Computed values

Calculations on C15H8F2O (Pmn21, no. 31) with r2SCAN+rVV10 yield a volume of 10.5 Å3/atom.
With r2SCAN+rVV10, we obtain for Rb2Pu3S6 (C2/m, no. 12) a volume of 30.2 Å3/atom.
Calculations on La2Ni3RuGe4 (P-4m2) with DFT-r2SCAN yield a volume of 17.4 Å3/atom.
Calculations on Ca2Rh4SnGe3 (P-4m2, no. 115) with DFT-r2SCAN yield a volume of 18.6 Å3/atom.
Calculations on RaYAgTe3 (Cmcm, no. 63) with r2SCAN+rVV10 yield a volume of 33.1 Å3/atom.
Calculations on Ca2RhGe2 (P4/mbm, no. 127) with DFT-r2SCAN yield a volume of 20.6 Å3/atom.
Calculations on Ti2FePt (P4/mmm, no. 123) with DFT-r2SCAN yield a volume of 14.6 Å3/atom.
Calculations on ScInCl4 (Pbcn) with r2SCAN+rVV10 yield a volume of 30.8 Å3/atom.
With DFT-r2SCAN, we obtain for Sr6MgCu (Amm2, no. 38) a volume of 46.0 Å3/atom.
Calculations on Au2BiP2 (C2/m, no. 12) with DFT-r2SCAN yield a volume of 22.3 Å3/atom.
With DFT-r2SCAN, we obtain for LaCe2Rh2Pd2Si4 (Immm, no. 71) a volume of 19.5 Å3/atom.
With DFT-r2SCAN, we obtain for LaMgAg4Zn2 (R-3m) a volume of 19.8 Å3/atom.
Calculations on Pd3ScO6 (Cmmm, no. 65) with DFT-r2SCAN yield a volume of 11.4 Å3/atom.
Calculations on Sr3Ac2N4 (C2/m) with DFT-r2SCAN yield a volume of 22.3 Å3/atom.
Calculations on C8H12N2O8Zn (P21/c, no. 14) with r2SCAN+rVV10 yield a volume of 9.0 Å3/atom.
With DFT-r2SCAN, we obtain for La2RuPd3As4 (P-4m2) a volume of 19.4 Å3/atom.
With DFT-r2SCAN, we obtain for SrVOF5 (Pbcm, no. 57) a volume of 13.5 Å3/atom.
Calculations on La4Ni13C4 (Cmmm) with DFT-r2SCAN yield a volume of 13.6 Å3/atom.
With DFT-r2SCAN, we obtain for Bi2In4S9 (P-3c1, no. 165) a volume of 24.1 Å3/atom. In the lab, Bi2In4S9 (P21/m) shows a volume of 23.40 Å³/atom (diffraction).
Calculations on Ca4Al5Si6 (Cmc21) with DFT-r2SCAN yield a volume of 20.9 Å3/atom.
With DFT-r2SCAN, we obtain for AcZnTaO5 (C2/c, no. 15) a volume of 14.0 Å3/atom.
With DFT-r2SCAN, we obtain for Hf2Co4Ga3 (C2/m) a volume of 14.0 Å3/atom.
With DFT-r2SCAN, we obtain for FePd14Pt (Amm2, no. 38) a volume of 14.9 Å3/atom.
With r2SCAN+U+rVV10, we obtain for Mn3(SeO3)4 (P-1, no. 2) a volume of 13.9 Å3/atom.
Calculations on Ba3CuPtO6 (C2/c, no. 15) with r2SCAN+U yield a volume of 15.7 Å3/atom.
With DFT-r2SCAN, we obtain for Mg6Au5 (Immm) a volume of 18.6 Å3/atom.
Calculations on Dy7C2OI12 (P-1, no. 2) with r2SCAN+rVV10 yield a volume of 34.0 Å3/atom.
Calculations on Zr2Ru3Sb2 (R3m, no. 160) with DFT-r2SCAN yield a volume of 18.4 Å3/atom.
With DFT-r2SCAN, we obtain for LiSrRuF6 (P312, no. 149) a volume of 14.0 Å3/atom.
With DFT-r2SCAN, we obtain for LaBi2TaO7 (Imma, no. 74) a volume of 15.0 Å3/atom.
With DFT-r2SCAN, we obtain for Ba2CaB18 (P4/mmm, no. 123) a volume of 10.8 Å3/atom.
Calculations on ScHf2Al6 (P6/mmm, no. 191) with DFT-r2SCAN yield a volume of 17.6 Å3/atom.